When NdAgPb in P63mc is calculated with PBE, the volume per atom is 26.8 A^3/atom. In the lab, SrAgBi (P63/mmc) shows a volume of 29.10 Å³/atom (diffraction). When SrAgBi in P63/mmc is calculated with r2SCAN+rVV10, the volume per atom is 29.5 A^3/atom. We ran r2SCAN+rVV10 on HgCr(BF4)2 in P-1 and found that its volume per atom is 14.3 A^3/atom. When RbCd2Zn2Sb3 in P4mm is calculated with r2SCAN+rVV10, the volume per atom is 28.6 A^3/atom. We ran r²SCAN on Ho6RhAu2 in P-62m and found that its volume per atom is 25.1 A^3/atom. When Ni₆GeS₂ in I4mm, no. 107 is calculated with r²SCAN, the volume per atom is 12.3 A^3/atom. In the lab, Cu2ZnGeSe4 (I-42m) shows a volume of 21.73 Å³/atom (diffraction). When wurtzite-kesterite CZGeSe is calculated with r²SCAN, the volume per atom is 21.8 A^3/atom. Measurements on BaRhO3 (P63/mmc) find a volume of 13.78 Å³/atom (diffraction). When BaRhO3 in Pnma is calculated with PBE, the volume per atom is 15.0 A^3/atom. We ran r2SCAN+U on MnV₂O₇ in P2₁/c, no. 14 and found that its volume per atom is 14.6 A^3/atom. We ran r2SCAN+D4 on Pt₂GaI₅Cl₂ in I4₁, no. 80 and found that its volume per atom is 36.6 A^3/atom. We ran r2SCAN+rVV10 on K₂CoSe₂ in Ibam, no. 72 and found that its volume per atom is 28.2 A^3/atom. When Y₂Ni₂BiSb in Cm, no. 8 is calculated with r²SCAN, the volume per atom is 21.7 A^3/atom. We ran HSEsol on KAgCl3 in I4/m and found that its volume per atom is 25.2 A^3/atom. We ran r2SCAN+U on TlCr₃O₈ in C2/m, no. 12 and found that its volume per atom is 15.2 A^3/atom. In experiments on KLaP2S6 (P21/c), the volume is 24.10 Å³/atom (169 K, diffraction). We ran r²SCAN on KLaP₂S₆ in Pc, no. 7 and found that its volume per atom is 24.4 A^3/atom. Measurements on Yb3Pt4 (R-3) find a volume of 19.28 Å³/atom (diffraction). We ran r²SCAN on Yb3Pt4 in R-3 and found that its volume per atom is 19.9 A^3/atom. When La₃NbO₆ in R-3c, no. 167 is calculated with PBE, the volume per atom is 14.2 A^3/atom. We ran r²SCAN on Li2Cd2Se3 in P-4m2 (no spin) and found that its volume per atom is 24.2 A^3/atom. In experiments on BaI2 (Pnma), the volume is 42.18 Å³/atom (diffraction). We ran r²SCAN on PbCl2-type barium diiodide and found that its volume per atom is 43.2 A^3/atom. We ran rev-vdW-DF2 on ordered NI₀.₅Br₀.₅O₃ in P1, no. 1 and found that its volume per atom is 17.9 A^3/atom. When Ba₂H₄P₂O₆(HPO₃) in P1, no. 1 is calculated with r²SCAN, the volume per atom is 14.1 A^3/atom. We ran r2SCAN+rVV10 on In₂TiBr₆ in P4/mnc, no. 128 and found that its volume per atom is 29.4 A^3/atom. As measured, Cs6InAs3 (P21/m) has a volume of 39.83 Å³/atom (diffraction). When Cs₆InAs₃ in P2₁/m, no. 11 is calculated with r2SCAN+rVV10, the volume per atom is 39.0 A^3/atom. When Eu₂(SO₄)₃ in C2, no. 5 is calculated with r²SCAN, the volume per atom is 18.2 A^3/atom.